Task: estimate the r²SCAN+rVV10 result for SrBiO2Cl (space group Cmcm, no. 63).
Answer: magnetic moment per atom 0.00 Bohr magnetons per atom

Task: estimate the a search for hops corrected in HSE06 (with a learned potential, which alone relaxed some or all structures) result for zinc-blende GaN (space group F-43m) (remark: here with no correction for the supercell's size).
Answer: HSE06-calculated migration energy Em of Cu_i along the easiest route 1.534 eV

Task: estimate the r2SCAN meta-GGA result for a (111)-oriented surface of ScHfRh2 (space group Fm-3m, no. 225).
Answer: surface formation energy 1.80 J/m^2

Q: What does r²SCAN+rVV10 give for Bi4GeTe6S (space group P-3m1, no. 164)?
A: The incompressibility is 32 GPa.

Task: estimate the r²SCAN+rVV10 result for Dy3InSe2 (space group Immm).
Answer: volume per atom 25.2 Å3/atom

Task: estimate the r²SCANh result for Cu8In7SbSe8S8 (space group C2, no. 5).
Answer: crystallographic density Dx 5.22 g cm⁻³ and energy relative to the most stable decomposition products 36 meV atom⁻¹

Task: estimate the r²SCAN+U ΔSCF, scaled to measurement result for NaSr3TaO6 (space group R-3c, no. 167).
Answer: estimated energy of the first Ce³⁺ 4f–5d absorption band 3.08 eV

Task: estimate the r2SCAN meta-GGA result for anti-Ruddlesden-Popper Ca4Sb2O (space group I4/mmm, no. 139).
Answer: magnetic moment per atom 0.00 Bohr magnetons per atom

When CsCuO (Cmcm) is measured, the volume is 25.60 Å³/atom (diffraction).
Q: What does r2SCAN meta-GGA give for CsCuO (space group Cmcm, no. 63)?
A: The volume per atom is 26.1 Å3/atom.

Q: What does a learned potential, quasi-harmonic to first order, on a structure that the potential relaxed and DFT didn't give for CrB4 (space group Pnnm)?
A: The coefficient of linear thermal expansion parallel to c at 300 K (machine learning force field) is 5.8 ppm/K.

Q: What does r2SCAN meta-GGA give for gamma-TiAl (remark: the magnetic order is undecided)?
A: The magnetic moment per atom is 0.00 Bohr magnetons per atom.

Q: What does r2SCAN meta-GGA give for a (10-10)-oriented surface of Ta2Mn3Ir (space group P63/mmc, no. 194)?
A: The work function Φ is 4.03 eV.

Task: estimate the r2SCAN meta-GGA result for interstitial Se in Co13Ir2 (space group P-1) (remark: with the framework broken).
Answer: binding energy of a single interstitial Se atom -3.78 eV

Q: What does r²SCAN+rVV10 give for MnAl31Bi16P16 (space group C2, no. 5)?
A: The volume per atom is 25.4 Å3/atom.

In experiments on NiTe2 (P-3m1), the volume is 22.94 Å³/atom (diffraction).
Q: What does r²SCAN+D4 give for 1T-NiTe2 (space group P-3m1, no. 164)?
A: The volume per atom is 22.7 Å3/atom.

Task: estimate the the RPA on formation and cohesion (on r²SCAN's orbitals) result for Nb3SiC (space group Cmcm, no. 63).
Answer: formation energy in the random phase approximation -0.70 eV per atom and atomisation energy per atom within the random phase approximation (RPA) 7.19 eV per atom

Task: estimate the r2SCAN meta-GGA result for a (130)-oriented surface of Y15CrO16(O2)8 (space group Cm, no. 8).
Answer: surface formation energy 1.10 J/m^2

Task: estimate the r2SCAN meta-GGA result for Ra3Ga2O6 (space group I4/mmm, no. 139).
Answer: incompressibility 96 GPa

Task: estimate the PET-MAD result for BiTh3Te2 (space group P4/mmm, no. 123) (temperature: 1200).
Answer: thermal expansion anisotropy (α_max − α_min along the cell axes) from 300 K to 1200 K in MD with a universal potential 3.6 ppm/K

Q: What does r2SCAN meta-GGA give for the (311) surface of Mg2NiNb2O8 (space group C2/c)?
A: The surface formation energy is 1.19 J/m^2.

Task: estimate the HSE06 hybrid DFT result for Mg2GaSbO6 (space group R3).
Answer: calculated min. direct gap 4.61 eV

Q: What does r2SCAN meta-GGA give for Cs8Hg7TcH8F48 (space group Cm, no. 8)?
A: The volume per atom is 16.5 Å3/atom.

Task: estimate the r2SCAN meta-GGA result for a (1-10)-oriented surface of Be8Sn7GeAs12P4 (space group P1, no. 1) (remark: may be polar).
Answer: surface formation energy 0.93 J/m^2

Task: estimate the r²SCAN+rVV10, for its lowest face result for Sc2ZrO (space group Cmmm, no. 65).
Answer: specific surface energy 1.48 J/m^2 and WF 3.63 eV